Calculated properties

| crystal | space group | case | measured | theory | remark | result |
|---|---|---|---|---|---|---|
| HfPtZn | Cmcm, orthorhombic | - | - | SevenNet-l3i5 (machine-learned potential) | - | shear modulus (Hill average) 36.87 GPa; Young's modulus (Hill average) 101.7 GPa; Poisson's ratio (Hill average) 0.379; longitudinal speed of sound in a polycrystal 3.671 km/s; transverse speed of sound in a polycrystal 1.621 km/s; elastic Debye temperature 210.6 K |
| InO$_3$Y | P6$_3$/mmc, hexagonal | - | - | r2SCAN+rVV10 | - | calculated smallest direct gap 2.954 eV |
| Ba$_2$O$_8$Sn$_3$ | C2/m, monoclinic | (001)-plane biaxial strain: +1.5%, cell clamped out of plane | - | rigid-ion Morse (force field) | without LO-TO splitting | highest zone-center phonon frequency 724 cm⁻¹ |
| AlAs$_2$Na$_3$ | Ibam, orthorhombic | - | - | r²SCAN | - | formation energy -0.66 eV per atom |
| Mg$_2$PSb$_3$Si$_2$ | C2, monoclinic | - | - | SevenNet-l3i5 (machine-learned potential) | - | volume 28.1 Å³ per atom |
| H$_2$K$_2$Pd | I4/mmm, tetragonal | - | - | PET-OMat-S (machine-learned potential) | - | lowest optical phonon at the zone centre (negative if imaginary) 78.44 cm⁻¹ |
| B7NAs6 | I-4m2 | - | - | PET-OMat-S (machine-learned potential) | - | formation energy 0.09 eV per atom |
| ScCu2O4 | I41/a | - | - | PBEsol | - | formation energy -1.66 eV per atom |
| Cs2NaInCl6 | Fm-3m | - | optical gap 4.9 eV (powder, UV-vis absorption) | HSE06 | - | calculated smallest direct gap 4.516 eV |
| Si$_5$Sn$_3$ | I-42m, tetragonal | - | - | HSE06 | - | lowest optical phonon at the zone centre (negative if imaginary) 82.58 cm⁻¹ |
| Ba$_2$PbSSe$_3$Sn | Pm, monoclinic | +2% [001] uniaxial strain | - | PBEsol | - | calculated smallest direct gap 1.185 eV |
| BaO$_8$SrW$_2$ | I-4, tetragonal | - | - | SevenNet-l3i5 (machine-learned potential) | - | volume 16.5 Å³ per atom |
| Pd3Rh | Pm-3m | - | - | r2SCAN+D3(BJ)-ATM | doubtful | mean Fermi velocity 2.716 10⁵ m/s |
| AsB$_2$P | P-4m2, tetragonal | (100)-plane biaxial strain: +1.5%, cell clamped out of plane | - | GFN1-xTB (tight binding) | - | energy relative to the unstrained cell 6.930 meV/atom; mean in-plane stress, positive in tension 5.708 GPa |
| BRh | I4/mmm, tetragonal | - | - | r²SCAN | - | volume 11.9 Å³ per atom |
| CaCd$_3$ | Pm-3m, cubic | - | - | HSEsol | - | calculated band gap 0.00 eV |